Computed values

## HfCoSi (Pnma, orthorhombic), -1% biaxial strain in the (010) plane
PBEsol results
volume: 13.9 Å³ per atom

## Y2SeO6 (I-42m, tetragonal), -2% biaxial strain in the (110) plane
r²SCAN results
cell length a: 4.024 angstrom
lattice parameter c: 14.64 angstrom
density: 4.944 g/cm3
mean nearest-neighbor separation: 1.908 angstrom
shortest Y nearest-neighbour distance: 2.247 angstrom
longest center-to-vertex distance in the Y coordination polyhedron: 2.279 angstrom

## SrRuN3 (Cmcm)
PBEsol results
density of electronic states g(E) within roughly 0.2 eV on either side of the Fermi level: 0.371 states/eV per atom

## Na2HgMnCl6 (R3, rhombohedral), spins alternating (10-10) planes
HSE06 results
net magnetic moment μ: 0.00 μB/atom

## Pt5Ni3 (P4/mmm), spins ferromagnetic
vdW-DF2 results
remark: doubtful: it includes the strain energy of another functional's geometry
formation energy: 0.11 eV/atom

## NbS2 (P-6m2, hexagonal)
r2SCAN+D3(BJ) results
volume: 19.2 Å³ per atom

## Ti2PtTe6 (C2/m, monoclinic), at 6 GPa
rVV10 results
density of electronic states g(E) within roughly 0.2 eV on either side of the Fermi level: 0.627 states/eV per atom

## SnHgSe2 (I-42d, tetragonal)
HSE06 results
volume: 33.8 Å³ per atom

## Xe (Fm-3m, cubic)
DD-PBE0 results
calculated direct gap Eg,dir: 10.12 eV
measured: Xe (solid, Fm-3m): band gap = 9.3 eV (55 K)

## C5H10N2O7P2 (P-1, triclinic), at 4 GPa
HSE06+D3 results
cell length a: 7.912 angstrom
b: 7.958 angstrom
lattice parameter c: 8.212 angstrom
density: 2.180 g/cm3
mean nearest-neighbor separation: 1.152 angstrom
shortest C nearest-neighbour distance: 1.073 angstrom
measured: C5H10N2O7P2 (P-1): a = 8.422, b = 8.604, c = 8.182 Å (298 K, powder X-ray diffraction, on the paper's own axes)

## C4H5N3S (P-1, triclinic)
SOGGA11 results
average electron effective mass: 2.37 mₑ

## RbMg4P3 (R-3m, rhombohedral)
B3PW91 results
calculated band gap Eg: 2.38 eV

## TaMoB (Cmcm, orthorhombic)
vdW-DF-C09 results
density of electronic states g(E) within roughly 0.2 eV on either side of the Fermi level: 0.371 states/eV per atom

## NbZn2Tl (P4/mmm, tetragonal)
optB88-vdW results
density of electronic states g(E) within roughly 0.2 eV on either side of the Fermi level: 0.261 states/eV per atom
average vF: 6.072 10⁵ m/s

## Na2BeGeP2 (P3m1, trigonal), on the lattice of Na2BeGeAs2
LDA results
calculated direct gap Eg,dir: 1.277 eV

## Zr3PdNiCuAl3 (P-6, hexagonal)
MACE-MPA-0 (machine-learned potential) results
lowest zone-center optical phonon frequency (negative if imaginary): 111.0 cm-1

## MnFe2Al4 (R-3m, rhombohedral), at 5 GPa
PET-OMat-S (machine-learned potential) results
volume: 13.0 Å³ per atom

## PbHgTe2 (C2/m, monoclinic), -1.6% biaxial strain in the (010) plane
r²SCAN results
longest center-to-vertex distance in the Te coordination polyhedron: 3.363 angstrom
out-of-plane strain ε⊥ for the (010) orientation: 2.555 %

## MgV2B6 (P6/mmm, hexagonal)
r²SCAN results
elastic constant C33: 431.0 GPa
elastic constant C44: 210.2 GPa
Poisson's ratio νH in the Hill approximation: 0.134
longitudinal sound velocity vl (polycrystalline): 11.36 km s⁻¹
transverse wave speed cT in a polycrystalline solid: 7.386 km s⁻¹
ΘD (elastic): 1197 K

## HfMoNb (P3m1)
r²SCAN results
bulk elastic modulus: 170 GPa

## VPt3 (Pmmn, orthorhombic)
MEAM (force field) results
bulk elastic modulus: 281 GPa

## NiRu3Co2 (Amm2), +4.5% biaxial strain in the (100) plane
r²SCAN results
calculated band gap Eg: 0.00 eV

## LiVPO5 (C2/m)
r²SCAN results
calculated band gap Eg: 0.76 eV

## AuCuBi2O2S2 (P-4m2, tetragonal)
LDA results
calculated band gap Eg: 0.15 eV